Computed values

Formula & Symmetry & Theory & Result & measured \\
\hline
ScInO2 & R3m & r²SCAN+rVV10 & volume 14.8 Å³ per atom & - \\
tetragonal K2MgCl4 & I4/mmm & HSE06 hybrid DFT & calculated band gap 6.33 eV & - \\
Nd2Zr2O7 & Fd-3m & r2SCAN meta-GGA & shear modulus 94 GPa; Young's modulus 240 GPa & shear modulus = 86 GPa (powder), Young's modulus = 219 GPa (powder) \\
rhombohedral ScOI & R-3m & optB86b-vdW & net magnetic moment 0.00 μB per atom & - \\
rhombohedral NaBi(TeO3)2 & R3 & r2SCAN meta-GGA & formation energy -1.24 eV per atom & - \\
cubic Li2AlGe & Fm-3m & r²SCAN, for the best-conducting or the mean polarisation & photon energy at which transitions between bands give an ε2 of 1 for the best-conducting or the mean polarisation 0.38 eV; energy of the lowest plasmon for the best-conducting or the mean polarisation 15.04 eV & - \\
Mn2Rh4SnSb & R-3m & r²SCAN, from the Fermi surface & mean plasma frequency 4.54 eV & - \\
tetragonal Rb2GaF7 & P4/mmm & HSE06 hybrid DFT & calculated band gap 4.73 eV & - \\
Zr2B2S & P-6m2 & r2SCAN meta-GGA & density 5.97 g/cm³; energy above competing phases 27 meV/atom; cohesive energy 6.70 eV/atom; states at Fermi level 0.13 per eV per atom & - \\
monoclinic Rb2Ti6O13 & C2/m & r2SCAN meta-GGA & formation energy -3.16 eV per atom & - \\
trigonal NiZrS2 & P3m1 & HSE06 hybrid DFT & calculated least direct gap 1.02 eV & - \\
orthorhombic ScHf2Os3Si3 & Amm2 & r²SCAN+rVV10 & formation energy -0.90 eV per atom & - \\
cubic Th2SbTe & Fm-3m & r²SCAN+rVV10 & density 10.42 g/cm³; energy above competing phases 39 meV/atom; cohesive energy 5.64 eV/atom; states at Fermi level 0.60 per eV per atom & - \\
Mg2ScSbO6 & R3 & G0W0 with spin-orbit coupling & calculated band gap 6.35 eV & - \\
monoclinic Li3LaO3 & P2_1/m & r2SCAN meta-GGA & volume 11.9 Å³ per atom & - \\
tetragonal TiAl3C & P4/mmm & r2SCAN meta-GGA & volume 14.1 Å³ per atom & - \\